First-principles data

At the DFT-PBEsol level, AgTmS2 in R-3m shows a net magnetization of 0.5 μB/atom.
At the SCAN level, CsCrTe2 in #160 (at 2 GPa) shows a net magnetization of 0.8 μB/atom.
According to DFT-r2SCAN, Cu2Cr3TaS8 in #166 (parallel (FM) spin order) has a net magnetization of 0.6 μB/atom.
According to DFT-r2SCAN, LaMn2GeSi in #107 (ferromagnetic order) has a net magnetization of 0.9 μB/atom.
According to DFT-r2SCAN, La2Rh4FeSb3 in P-4m2 (on the lattice of La2Rh4FeAs3) has a net magnetization of 0.3 μB/atom.
At the optB86b-vdW level, ordered Sr0.5Ca0.5IrO3 in #12 shows a net magnetization of 0.1 μB/atom.
According to DFT (LDA), PtNi3 in #139 (ferromagnetic order) has a net magnetization of 0.6 μB/atom. In the lab, Ni0.75Pt0.25 (alloy) shows a saturation moment per atom of 0.44 μB.
According to TASK, MnZnGa4O8 in #216 ((111) plane strained biaxially by +2%) has a net magnetization of 0.4 μB/atom.
At the DFT-PBEsol level, TiAlSe3 in Pnma shows a net magnetization of 0.2 μB/atom.
According to DFT-r2SCAN, Fe7Co5PtNi in #99 has a net magnetization of 2.2 μB/atom.
According to BLYP, LaCoPtSi2 in P4/nmm (on the lattice of LaIrPtSi2) has a net magnetization of 0.1 μB/atom.
According to r2SCAN+SOC, GdMnSi in #129 ((100) plane strained biaxially by -1%) has a net magnetization of 3.2 μB/atom. Experiment gives unstrained GdMnSi (P4/nmm) a saturation moment per atom of 1.667 μB (magnetisation).
According to MN15-L, Hf2FeIr in P4/mmm has a net magnetization of 0.3 μB/atom.
According to DFT-r2SCAN, MnFePtPd in #44 has a net magnetization of 0.0 μB/atom.
According to SCAN+rVV10, TiMnCrO6 in #149 (remark: not the ground state) has a net magnetization of 0.6 μB/atom.
At the DD-RSH-CAM level, C4H12Cl2CoN20 in #104 (at 4 GPa) shows a net magnetization of 0.0 μB/atom.
At the DFT (LDA) level, BaVO3 in #221 (remark: doubtful) shows a net magnetization of 0.0 μB/atom.
According to DFT-PBEsol, MnPt10 in #12 has a net magnetization of 0.4 μB/atom.
At the DFT-HSE06 level, Fe9Al8In4 in #1 shows a net magnetization of 1.0 μB/atom.
According to DFT-r2SCAN, RbGdS2 in #194 has a net magnetization of 1.8 μB/atom.
According to HSE12s, RbCuMnTe2 in I-4m2 (+2.4% uniaxial strain along [001], other dimensions held) has a net magnetization of 1.0 μB/atom.
According to DFT-HSE06, CoNi2Cu3Al6 in #6 ((001) plane strained biaxially by +3%) has a net magnetization of 0.1 μB/atom.
At the DFT-r2SCAN level, Na5Co2S4Br in #107 shows a net magnetization of 0.0 μB/atom.
At the RS-DDH level, BeMnO2 in I-42d (on the lattice of BeCdO2) shows a net magnetization of 1.2 μB/atom.
According to DFT-PBEsol, Fe2CoGe in F-43m (+2% uniaxial strain along [001], other dimensions held) has a net magnetization of 1.3 μB/atom. Experimentally, unstrained Fe2CoGe (F-43m) has a saturation moment per atom of 1.25 μB (polycrystal, 5 K, SQUID magnetometry at 5 T).
According to DFT (LDA), TaMnNi5Rh in #47 has a net magnetization of 0.5 μB/atom.
At the DFT-r2SCAN level, CrPt3 in #139 (moments alternating up-down-up-down) shows a net magnetization of 0.0 μB/atom. Experiment gives CrPt3 (Cu3Au type, Pm-3m) a saturation moment per atom of 0.545 μB (0 K, ordered state).
At the optB86b-vdW+SOC level, NbCo4Ge3 in #139 shows a net magnetization of 0.3 μB/atom.
At the rev-vdW-DF2 level, VS2 in #187 shows a net magnetization of 0.2 μB/atom.
According to WC, YLuCr2O8 in #119 (ferromagnetic order) has a net magnetization of 0.2 μB/atom.
At the DFT-PBEsol level, TiOsFeAl in #216 ((001) plane strained biaxially by +3.6%) shows a net magnetization of 0.2 μB/atom.
At the DFT (LDA) level, Sm2Ir3PdSi4 in #115 shows a net magnetization of 1.1 μB/atom.